When YTe3 (Cmcm) is calculated with r2SCANh, the atomic volume is 30.6 A^3/atom. When sulvanite Cu3S4V (P-43m) is calculated with optB86b-vdW (remark: without LO-TO splitting), the maximum zone-center phonon frequency (no LO-TO splitting) is 436 1/cm. In experiments on Li2O6TeW (P21/c), the volume is 12.21 Å³/atom (293 K, diffraction). We ran BLYP on Li2O6TeW (P21/c) and found that its atomic volume is 13.4 A^3/atom. When Cl4OW (I4) is calculated with B3LYP (remark: it relaxed far from the starting structure; the highest of several in any direction), the Γ-point LO phonon wavenumber is 934 1/cm.